Within PET-OMAD-S (machine-learned potential), ordered In0.2Al0.8Sb (space group Imm2, orthorhombic) (-1.5% biaxial strain in the (001) plane) is found to have a mean atomic volume of 29.7 Å³ per atom.
Within DFT-PBEsol, scandium disilicide (space group I4_1/amd, tetragonal) is found to have a mean atomic volume of 16.9 Å³ per atom. In experiments on ScSi2 (P6/mmm), the volume is 14.97 Å³/atom (diffraction).
Bi4 O7 (space group P-1, triclinic) (+3% biaxial strain in the (100) plane) was studied in DFT-PBEsol, where its mean atomic volume equals 16.0 Å³ per atom. As measured, unstrained Bi4 O7 (P-1) has a volume of 15.47 Å³/atom (diffraction).
Within PET-OMat-S (machine-learned potential), Li2 Mg1 Se4 Sn1 (space group P2/m, monoclinic) is found to have a mean atomic volume of 21.4 Å³ per atom.